Computed values

GGA-PBEsol predicts that MoSi2-type Au2Al (space group I4/mmm) has a lattice constant a of 3.330 Å, a lattice constant c of 8.724 Å, a density of 14.45 g/cm³, a mean distance to the nearest neighbour of 2.724 Å, a shortest distance from Al to its first shell of neighbours of 2.724 Å and a longest distance from Al to its first shell of neighbours of 3.330 Å.
r²SCAN gives ordered Hf2.5Zr2.5Pt3 (space group No. 38) (biaxially strained by +1% in the (001) plane) a lattice constant a of 5.387 Å, a lattice constant b of 14.39 Å, a lattice constant c of 8.125 Å, a density of 13.28 g/cm³, a mean distance to the nearest neighbour of 2.770 Å and a shortest distance from Zr to its first shell of neighbours of 2.692 Å.
In experiments on CuO (tenorite, C2/c) at ambient pressure, the density is 6.4 g/cm³. GGA-PBEsol gives CuO (space group No. 194) (P = 2.5 GPa) a lattice constant a of 3.172 Å, a lattice constant c of 16.13 Å, a density of 5.638 g/cm³, a mean distance to the nearest neighbour of 1.833 Å and a mean distance from the O site to its first shell of neighbours of 2.096 Å.
PBE+U gives GdPdCd4 (space group No. 63) a lattice constant a of 4.206 Å, a lattice constant b of 16.60 Å and a lattice constant c of 7.972 Å.
GGA-PBE predicts that SrBaHf2O6 (space group No. 123) (biaxially strained by -0.8% in the (110) plane) has a lattice constant a of 4.164 Å, a lattice constant c of 8.272 Å, a density of 7.848 g/cm³, a mean distance to the nearest neighbour of 2.237 Å, a shortest distance from Ba to its first shell of neighbours of 2.925 Å and a longest distance from Ba to its first shell of neighbours of 2.974 Å.
GGA-PBEsol gives AuCu3In2 (space group No. 187) a lattice constant a of 4.522 Å, a lattice constant c of 5.445 Å, a density of 10.63 g/cm³ and a mean distance to the nearest neighbour of 2.596 Å.
When ZrPtSi (Pnma) is measured, a = 6.597, b = 3.902, c = 7.54 Å (powder XRD, on the paper's own axes). GGA-PBEsol predicts that ZrPtSi (space group Pnma) has a lattice constant a of 6.578 Å, a lattice constant b of 3.888 Å, a lattice constant c of 7.536 Å, a density of 10.84 g/cm³ and a mean distance to the nearest neighbour of 2.563 Å.
GGA-PBE predicts that NbMo3N4 (space group No. 12) (biaxially strained by -0.5% in the (010) plane) has a lattice constant a of 12.43 Å, a lattice constant b of 2.888 Å, a lattice constant c of 9.928 Å, a density of 8.883 g/cm³, a mean distance to the nearest neighbour of 2.171 Å and a shortest distance from Mo to its first shell of neighbours of 2.164 Å.
GGA-PBE predicts that HfTa (space group No. 123) has a lattice constant a of 2.949 Å, a lattice constant c of 4.686 Å, a density of 14.65 g/cm³ and a mean distance to the nearest neighbour of 2.949 Å.
PBE+D3(BJ) predicts that ordered W0.25Mo0.75S2 (space group No. 44) (biaxially strained by +2% in the (010) plane) has a lattice constant a of 3.213 Å, a lattice constant b of 24.01 Å, a lattice constant c of 5.565 Å, a density of 5.633 g/cm³, a mean distance to the nearest neighbour of 2.414 Å and a shortest distance from S to its first shell of neighbours of 2.411 Å.
GGA-PBEsol gives Li2FeCoO4 (space group C2/m) a lattice constant a of 9.646 Å, a lattice constant b of 2.862 Å, a lattice constant c of 4.932 Å, a density of 4.767 g/cm³, a mean distance to the nearest neighbour of 1.958 Å and a β of the conventional cell of 99.67 °.
PBE+U gives Rb5Ni2FeO6 (space group No. 122) a lattice constant a of 8.682 Å and a lattice constant c of 14.85 Å.
GGA-PBEsol predicts that Mg2CdZnO4 (space group P4/mmm) (+3% biaxial strain in the (001) plane) has a lattice constant a of 4.532 Å, a lattice constant c of 4.293 Å, a density of 5.467 g/cm³, a mean distance to the nearest neighbour of 2.147 Å, a shortest distance from Mg to its first shell of neighbours of 2.147 Å and a longest distance from Mg to its first shell of neighbours of 2.266 Å.
LDA gives a 2D slab of HfSe2 a lattice constant a of 3.679 Å, a mean distance to the nearest neighbour of 2.636 Å, a height between the outermost atoms of 3.121 Å, a shortest distance from Se to its first shell of neighbours of 2.636 Å and a longest distance from Se to its first shell of neighbours of 2.636 Å.
r2SCAN+D3(BJ) predicts that In4Se3S (space group P3m1) has a lattice constant a of 3.984 Å, a lattice constant c of 16.79 Å, a density of 5.238 g/cm³ and a mean distance to the nearest neighbour of 2.614 Å.
GGA-PBEsol predicts that CoAgAl2 (space group No. 123) (FM ordering) has a lattice constant a of 2.858 Å, a lattice constant c of 6.696 Å, a density of 6.702 g/cm³ and a mean distance to the nearest neighbour of 2.544 Å.
GGA-PBE predicts that Li2Ag4ZnPb (space group R-3m) has a lattice constant a of 4.625 Å, a lattice constant c of 23.28 Å, a density of 8.293 g/cm³, a mean distance to the nearest neighbour of 2.734 Å, a shortest distance from Zn to its first shell of neighbours of 2.639 Å and a longest distance from Zn to its first shell of neighbours of 2.785 Å.
When Al4C3 (R-3m) is measured, a = 3.338, c = 25.002 Å (powder X-ray diffraction) and the density is 2.99 g/cm³ (theoretical density). GGA-PBEsol gives rhombohedral Al4C3 (space group R-3m) a lattice constant a of 3.338 Å, a lattice constant c of 24.98 Å, a density of 2.975 g/cm³ and a mean distance to the nearest neighbour of 1.965 Å.
Experimentally, FePS3 (monoclinic C2/m layered) has a = 5.947, b = 10.3, c = 6.722 Å (diffraction, on the paper's own axes). Experimentally, unstrained FePS3 (C2/m) has a density of 3.1 g/cm³ (X-ray density, X-ray diffraction). rVV10 gives FePS3 (space group No. 12) (biaxially strained by +2.25% in the (001) plane) a lattice constant a of 6.084 Å, a lattice constant b of 10.58 Å, a lattice constant c of 6.640 Å, a density of 2.986 g/cm³, a mean distance to the nearest neighbour of 2.168 Å and a shortest distance from Fe to its first shell of neighbours of 2.546 Å.
In experiments on PbSeO3 (P21/m), a = 4.544, b = 5.514, c = 6.634 Å (single crystal, single-crystal X-ray diffraction, on the paper's own axes). In experiments on unstrained PbSeO3 (molybdomenite, monoclinic, P21/m), the density is 7.07 g/cm³ (directly measured density). rVV10 gives molybdomenite (PbSeO3) (biaxially strained by -0.8% in the (001) plane) a lattice constant a of 4.497 Å, a lattice constant b of 5.566 Å, a lattice constant c of 6.728 Å, a density of 6.871 g/cm³, a mean distance to the nearest neighbour of 1.903 Å and a shortest distance from Se to its first shell of neighbours of 1.728 Å.
GGA-PBEsol gives a 2D slab of GeSe a lattice constant a of 3.943 Å, a lattice constant b of 4.064 Å, a mean distance to the nearest neighbour of 2.503 Å, a height between the outermost atoms of 2.644 Å, a shortest distance from Ge to its first shell of neighbours of 2.503 Å and a longest distance from Ge to its first shell of neighbours of 2.667 Å.
In experiments on ScN (Fm-3m), a = 4.505 Å (NaCl type) and the density is 4.21 g/cm³ (B1). GGA-PBEsol gives rock-salt ScN (space group Fm-3m) a lattice constant a of 4.465 Å, a density of 4.401 g/cm³ and a mean distance to the nearest neighbour of 2.232 Å.
PBE+D3(BJ) gives ZrSnS3Se (space group P3m1) (-3.6% biaxial strain in the (0001) plane) a lattice constant a of 3.546 Å, a lattice constant c of 12.00 Å, a density of 4.893 g/cm³, a mean distance to the nearest neighbour of 2.561 Å, a shortest distance from Sn to its first shell of neighbours of 2.550 Å and a longest distance from Sn to its first shell of neighbours of 2.550 Å.
LDA gives MoCu5 (space group No. 167) (biaxially strained by -1.5% in the (0001) plane) a lattice constant a of 4.346 Å, a lattice constant c of 25.58 Å, a density of 9.850 g/cm³, a mean distance to the nearest neighbour of 2.486 Å, a shortest distance from Cu to its first shell of neighbours of 2.463 Å and a longest distance from Cu to its first shell of neighbours of 2.593 Å.